Computed values

1. BaCrSe3 (P-1): r2SCAN+rVV10 calculated band gap 0.92 eV
2. tetragonal NaSmO2 (I41/amd): hybrid DFT (HSE06) formation energy -2.78 eV/atom
3. tetragonal Rb2LiCuTe2 (P-4m2): DFT (PBE) density 4.40 g/cm³, energy above competing phases 45 meV/atom, cohesive energy 2.70 eV/atom
4. orthorhombic CdMnOF2 (I212121): r2SCAN+U net magnetic moment 0.00 μB/atom
5. hexagonal Ti2Co3Si (P63/mmc): DFT (r2SCAN) bulk modulus 214 GPa
6. half-Heusler TiNiSn (F-43m): DFT (PBE) net magnetic moment 0.00 μB/atom
7. tetragonal Re2MnB2 (P4/mbm): DFT (r2SCAN) formation energy -0.29 eV/atom
8. orthorhombic CeBC3 (Amm2): DFT (PBE) net magnetic moment 0.09 μB/atom
9. monoclinic CoSeCl (C2/m): r2SCAN+rVV10 density 5.09 g/cm³, energy above competing phases 72 meV/atom, cohesive energy 3.65 eV/atom
10. monoclinic CrTiF5 (C2/c): DFT (r2SCAN) calculated least direct gap 0.63 eV
11. rhombohedral Cr2VN3 (R-3m): DFT (PBE) volume 8.3 Å³/atom
12. monoclinic PbSnS2 (Cm): HSE06 with spin-orbit coupling calculated band gap 1.02 eV; vs lab value: PbSnS2 (Pnma): optical gap = 1.05 eV
13. monoclinic La2AlRhO6 (P21/c): hybrid DFT (HSE06) calculated band gap 3.53 eV
14. Ba2Y2Mn4O11 (Cmmm): r2SCAN+U net magnetic moment 0.00 μB/atom
15. tetragonal LiCuO (I4/mmm): hybrid DFT (HSE06) net magnetic moment 0.00 μB/atom
16. orthorhombic Na2MnO2 (Immm): DFT (r2SCAN) volume 12.9 Å³/atom
17. CaNiCr2O6 (C2/c): DFT (PBE) net magnetic moment 0.20 μB/atom
18. monoclinic TcRhGeAs (P21/m): DFT (r2SCAN) density 9.49 g/cm³, cohesive energy 4.96 eV/atom, states at Fermi level 0.615 per eV per atom
19. triclinic Na3Mn2O5 (P1): r2SCAN+U formation energy -1.94 eV/atom
20. orthorhombic K2PtTe2 (Immm): DFT (r2SCAN) bulk modulus 26 GPa
21. orthorhombic LaYS3 (Pnma): r2SCAN+rVV10 volume 23.2 Å³/atom
22. ThFeNi2Pt2 (Pmma): DFT (r2SCAN) formation energy -0.67 eV/atom
23. tetragonal FeTe (I-4m2), u: 7.0, double counting: following, kelvin: 600: PBEsol+DMFT at 600 K with U = 7 eV magnetic ions' share of the states at the poorer edge of the gap by DMFT, taken as 0 if there is no gap or a wide band sets it 79 %
24. rhombohedral Ti2Fe3Sb2 (R3m): r2SCAN+rVV10 shear modulus 108 GPa, Young's modulus 260 GPa
25. Li2ZrGe2O7 (P-1): DFT (r2SCAN) energy above competing phases 62 meV/atom
26. tetragonal GdRhZn2 (I4/mmm): DFT (r2SCAN) volume 17.2 Å³/atom
27. cubic LiTl (Pm-3m): DFT (r2SCAN) net magnetic moment 0.00 μB/atom
28. tetragonal Ca7Se6Cl2 (P4/mmm): DFT (r2SCAN) electronic permittivity by r2SCAN 4.47
29. monoclinic Ba2(OH)4·3H2O (Pm): r2SCAN+rVV10 formation energy -1.54 eV/atom
30. 3R-AgCrO2: r2SCAN+rVV10 volume 11.8 Å³/atom; vs lab value: volume = 11.90 Å³/atom (diffraction)
31. tetragonal AgCdVO4 (I-4): DFT (r2SCAN) bulk modulus 42 GPa
32. monoclinic Li3Mn2CAs2 (C2/m): DFT (r2SCAN) lead of the best altermagnetic order over the best other 0.0 meV per magnetic atom, mean altermagnetic splitting 0.073 eV, largest altermagnetic splitting 0.24 eV